First-principles data

At the DFT-r2SCAN level, hexagonal NbMo₂Te₆ [P-6m2] (remark: doubtful: it includes the strain energy of another functional's geometry) shows a formation energy from the elements of -0.38 eV per atom.
According to PET-OMAD-S (machine-learned potential), In3Al2As2Sb3 [Cm] has a volume per atom of 29.6 Å³ per atom.
At the DFT-r2SCAN level, monoclinic ScSeF [C2/m] (remark: doubtful: it includes the strain energy of another functional's geometry) shows a formation energy from the elements of -2.88 eV per atom.
When unstrained Nb3Au2 (I4/mmm) is measured, the volume is 17.34 Å³/atom (diffraction). At the DFT-r2SCAN level, Nb3Au2 [I4/mmm] (-3% uniaxial strain along [001]) shows a volume per atom of 17.5 Å³ per atom.
At the mBJ level, Nb2SbO7F [Cmmm] (-3% biaxial strain in the (001) plane) shows a directionally averaged hole effective mass (harmonic mean) of 2.788 m_e.
At the DFT-PBEsol level, rhombohedral Ba₂BiBr [R-3m] (on the lattice of Ba2BiI) shows a calculated electronic band gap of 0.90 eV.
According to DFT-PBEsol, Mg2LaZnP3 [P63/mmc] has a formation energy from the elements of -0.82 eV per atom.
At the DFT-HSE06 level, monoclinic Pb₆S₂SeTe₃ [C2/m] (-0.75% biaxial strain in the (001) plane) shows a strong-absorption onset (α = 10 μm⁻¹) of 1.763 eV, a reflectance at 589 nm of 53.52 %, a real part of the complex refractive index at 589 nm of 6.184, a k at 589 nm of 1.269, a real part of the complex refractive index at 193 nm of 0.847 and a k at 193 nm of 1.511.
At the r2SCAN+D3(BJ) level, triclinic C₄H₉NO₂Se [P-1] (+0.5% uniaxial strain along [010]) shows an a of 5.182 Å, a unit-cell edge length b of 5.491 Å, a c of 11.44 Å, a mass per unit volume of 2.006 g/cc, an average nearest-neighbor distance ⟨dNN⟩ of 1.152 Å and a shortest center-to-vertex distance in the Se coordination polyhedron of 1.467 Å.
According to rMS-RPBEl, cubic SrMoSe₃ [Pm-3m] has a formation energy from the elements of -0.62 eV per atom.
According to HSE12s, tetragonal ZrVCu₂Ga₄ [P4mm] (-1.5% uniaxial strain along [100]) has an average DOS within approximately ±0.2 eV of the Fermi level of 0.412 states/eV per atom.
According to BLYP, cubic BaSrScFeO₆ [F-43m] (remark: not the ground state) has a highest spin moment of any atom of 2.159 Bohr magnetons.
According to LAK, In4Al2N3P3 [P3m1] has a calculated electronic band gap of 0.00 eV.
At the DFT-r2SCAN level, C2H8ZnN2O4Te2 [P21/c] (at 8 GPa) shows a calculated electronic band gap of 2.29 eV.
At the DFT-PBEsol level, cubic SnZn₃ [Pm-3m] (on the lattice of SnNi3) shows a bulk elastic modulus of 307 GPa.
According to rev-vdW-DF2, InSbSSe2 [P3m1] has a bulk elastic modulus of 36 GPa.